First-principles data

CsRhF4 (C2/c) by DFT-r2SCAN → formation energy -2.3 eV/atom
RhTe6Cl3 (R-3c) by DFT-HSE06 → theoretical least direct gap 1.82 eV
NaEuS2 (R-3m, rhombohedral) by r²SCAN+rVV10 → formation energy -1.8 eV/atom
NiPdGe2 (P2_1/m, monoclinic) by DFT-r2SCAN → formation energy -0.3 eV/atom
LiIrB (Fddd) by DFT-PBE → volume 13 Å³/atom [experimental value: volume = 12.21 Å³/atom (diffraction)]
SmMgIn (P-62m), (20-21) surface by DFT-r2SCAN → surface energy 1.1 J/m2
Li4MnO3 (Cm, monoclinic) by DFT-r2SCAN → formation energy -1.9 eV/atom
TlZnCl3 (Pnma, orthorhombic) by DFT-r2SCAN → formation energy -1.3 eV/atom
SrLuAuTe3 (Cmcm, orthorhombic) by r²SCAN+rVV10 → formation energy -1.3 eV/atom
CsTlTiO3 (P2_1/m, monoclinic) by HSEsol → formation energy -2.2 eV/atom
rubidium tetrafluoroferrate(III) (C2/c, monoclinic) by r²SCAN+U → magnetic moment 0.0 μB/atom
Li8Ta2S9 (P-1) by DFT-r2SCAN → density 2.85 g/cm³, cohesive energy 4.22 eV/atom